DFT results

When trigonal CdInCsCl6 in P312 is calculated with PET-OMAD-S (machine-learned potential), the lowest Γ-point phonon frequency excluding acoustic modes (imaginary reported as negative) is 41.03 1/cm.
When ZnSnCl6 in P312 is calculated with PBEsol (remark: without LO-TO splitting), the highest-frequency Γ mode without LO–TO splitting is 297 1/cm.
When orthorhombic InNiSr in Pnma (same cell size and shape as SrPtIn) is calculated with r2SCAN+rVV10, the density of states N(E) averaged over approximately EF ± 0.4 eV is 0.665 states/eV per atom.
When tetragonal Al4BP5 in I-4m2 (same cell size and shape as Ga4BP5) is calculated with PBEsol, the C33 is 170.8 GPa, the C44 is 64.08 GPa, the Poisson's ratio from the Hill-averaged bulk and shear moduli is 0.286, the longitudinal wave speed cL in a polycrystal is 8.321 km s⁻¹, the aggregate shear-wave velocity VS is 4.554 km s⁻¹ and the Debye temperature from elastic wave velocities is 574.8 K.
When rhombohedral Sn2CdPb2S5 in R-3m ((0001) biaxial strain, ε = +1%) is calculated with HSE06, the computed band gap is 0.66 eV.
We ran PBEsol on orthorhombic Ga2Cu4AgLiS8 in Amm2 ((010) biaxial strain, ε = +2%) and found that its density of states N(E) averaged over approximately EF ± 0.4 eV is 0.625 states/eV per atom, its energy relative to the unstrained structure is 4.069 meV/atom and its mean in-plane normal stress in the tension-positive convention is 1.809 GPa.
We ran r2SCAN on monoclinic PbSbSe2I in C2/m (under an applied pressure of 4.5 GPa) and found that its computed band gap is 0.93 eV.
We ran HSE06 on cubic MnCsBr3 in Pm-3m and found that its density is 4.455 g/cm3, its average nearest-neighbor distance is 2.935 Å, its unit cell dimension a is 5.422 Å and its ⟨d⟩ from the Br site to its 2 NNs is 2.711 Å. In the lab, MnCsBr3 (CsNiCl3 type, P63/mmc) shows a density of 4.34 g/cm³ (X-ray density).
We ran r2SCAN on orthorhombic Ti3Nb2ZrGe2Si in Amm2 and found that its density of states N(E) averaged over approximately EF ± 0.2 eV is 0.310 states/eV per atom.
We ran r2SCAN on monoclinic TaRbP2O8 in C2/m (remark: doubtful) and found that its conduction-band effective mass is 1.33 mₑ.
We ran LDA on rhombohedral SnMnTl4F12 in R-3m (under an applied pressure of 8 GPa) and found that its net magnetic moment μ is 0.17 μB/atom.
We ran PBEsol on Mn4Fe8CoNi in C2 (remark: doubtful) and found that its formation energy is 0.01 eV/atom.
We ran r2SCAN on cubic Cu16AuAg3Hf4 in P-43m and found that its density of states N(E) averaged over approximately EF ± 0.4 eV is 0.416 states/eV per atom.
We ran AM05 on Au2Ga in Fm-3m and found that its lowest Γ-point phonon frequency excluding acoustic modes (imaginary reported as negative) is 92.58 1/cm.
We ran SOGGA on orthorhombic SnPb2S3 in Pmmn and found that its Debye temperature from elastic wave velocities is 235.5 K.
We ran HSE06 on tetragonal Ni2CoGe in P4/mmm and found that its computed band gap is 0.00 eV.
When rhombohedral Pd6Te5S in R32 is calculated with HSE06, the density of states N(E) averaged over approximately EF ± 0.4 eV is 0.420 states/eV per atom.
We ran r2SCAN on trigonal Al2Fe9Ge in P-3m1 and found that its average volume per atom is 12.1 Å3/atom.
We ran r2SCAN on Li2CuTaS4 in Pc and found that its ⟨d⟩ from the Ta site to its 4 NNs is 2.287 Å.
We ran mBEEF on orthorhombic ZrCu2BeS4 in Ama2 (remark: doubtful: it includes the strain energy of another functional's geometry) and found that its formation energy is -0.96 eV/atom.
We ran SevenNet-0 (machine-learned potential) on trigonal IrCo2TiSi5 in P3m1 ((0001) biaxial strain, ε = -1%) and found that its average volume per atom is 14.1 Å3/atom.
When GaSbO4 in P2/c is calculated with LAK, the formation energy is -1.94 eV/atom.
When orthorhombic Au3AgNi2Cr2 in Fmmm is calculated with rVV10, the net magnetic moment μ is 1.02 μB/atom.
When Sc2FeCo3 in R-3m (-0.8% biaxial strain in the (0001) plane) is calculated with LDA (remark: doubtful), the average volume per atom is 12.4 Å3/atom.
When rhombohedral PbGe3S2Te2 in R-3m is calculated with PBEsol, the average volume per atom is 23.9 Å3/atom.
We ran PBEsol on rhombohedral VIn3O7 in R3m and found that its average volume per atom is 14.8 Å3/atom.
We ran r2SCAN on orthorhombic TiSe in Pnma ((001) biaxial strain, ε = -2.4%) and found that its maximum first-shell bond length around titanium is 2.958 Å and its strain along the (001) plane normal is 2.120 %.
When CoSnAl2 in Cmcm is calculated with PBEsol, the bulk modulus B0 is 114 GPa.
When Tl2PdF3Br in Amm2 is calculated with rMGGAC, the conduction-band effective mass is 1.08 mₑ.
We ran optB86b-vdW on rhombohedral NiCo in R-3m and found that its net magnetic moment μ is 1.10 μB/atom. Measurements on NiCo (alloy, Fm-3m) find a saturation moment per atom of 1.235 μB (magnetic induction).
When tetragonal NiCo2W in P4/mmm (+2.4% strain along [001], no Poisson relaxation) is calculated with r2SCAN (remark: doubtful: the average over energy may be far from the value at the Fermi level itself, and can even change the other way), the density of states N(E) averaged over approximately EF ± 0.2 eV is 0.527 states/eV per atom.
We ran HSE06 on orthorhombic Sc2S3 in Fddd (ε_[001] = -0.8%, uniaxial) and found that its unit cell dimension a is 7.439 Å, its b-axis length is 10.42 Å, its lattice parameter c is 21.91 Å, its density is 2.910 g/cm3, its average nearest-neighbor distance is 2.555 Å and its shortest Sc nearest-neighbour distance is 2.553 Å. Experiment gives unstrained Sc2S3 (Fddd) a density of 2.91 g/cm³.